HSEsol predicts that the AuSn₃Sb (010) surface (P2₁/c) (thickness t = 8.9 Å) has a calculated band gap of 0.0 eV.
LDA predicts that a (100)-oriented film of SrIn₂Bi (ca. 10 Å thick, in the ordered crystal's own setting) (remark: doubtful) has a density of states within about 0.2 eV of the Fermi level of 0.495 states/eV per atom.
PBEsol predicts that NbV₂C₂ (R3̄m) has a lattice constant a of 3.004 Å, a lattice constant c of 20.93 Å, a density of 6.663 g/cm³, a mean distance to the nearest neighbour of 2.046 Å and a shortest distance between two atoms of 2.003 Å.
vdW-DF-cx gives the neutral Pt self-interstitial in RhPt₂Zn₄ (I4/mmm) (supercell of 28 atoms) a density of states within about 0.4 eV of the Fermi level of 0.267 states/eV per atom.
PBEsol gives Pt3Ni4 (R-3m) a volume of 13 Å³/atom.
PET-OMat-S (machine-learned potential) predicts that Sc₄Ag₂CuAl (R3̄m) has a volume of 19 Å³/atom.
vdW-DF predicts that Sr₄RuGaO₈ (Cmmm) (remark: not the ground state; doubtful: it includes the strain energy of another functional's geometry) has a formation energy of -2.5 eV/atom.
r²SCAN+D3(BJ) gives a neutral Ge monovacancy (site 3 of 9) in Sn₄Ge₉Si₃ (P1) (supercell size: 32 atoms, reference: pure elements) (remark: doubtful: it includes the strain energy of another functional's geometry) a formation energy of 1.8 eV.
r²SCAN predicts that Hf₂Nb₂CN₂ (Imm2) has a volume of 13 Å³/atom.
HISS gives a (101̄0)-oriented film of BaCa₃Pd (ca. 14 Å thick, in the ordered crystal's own setting) a density of states within about 0.2 eV of the Fermi level of 0.758 states/eV per atom.
r²SCAN gives the (001) surface of Zr5S2 (C2/c) (15.9 Å film) a surface energy of 1.7 J/m2.
PBEsol gives the VMoFe₂ (110) surface (P4/mmm) (thickness t = 3.9 Å) (remark: doubtful) a magnetic moment of 0.3 μB/atom.
PET-OMat-S (machine-learned potential) predicts that Mn-site Re in Hf₂MnB₂ (P4/mbm) (1 out of 6) has a substitution energy of -0.4 eV.
r²SCAN predicts that Cr3NbTi2N6 (P3m1) has a lattice constant a of 2.999 Å and a lattice constant c of 14.55 Å.
r²SCAN+D3(BJ) gives a two-dimensional structure of Sn₄PtS₉Se (Cm) (2 layers thick) a calculated smallest direct gap of 1.738 eV.
HISS gives Cd substituting for Ga (site 2 of 2) in monoclinic Ga2S3 (Cc) (1 in 12) (remark: doubtful) a calculated widest gap near the Fermi level of 2.313 eV, a net spin moment of the cell of 0.000 μB and a largest spin moment on one atom of 0.237 μB. In the lab, undoped Ga2S3 (monoclinic, Cc) shows a band gap of 3.05 eV (single crystal, 300 K, thermoreflectance).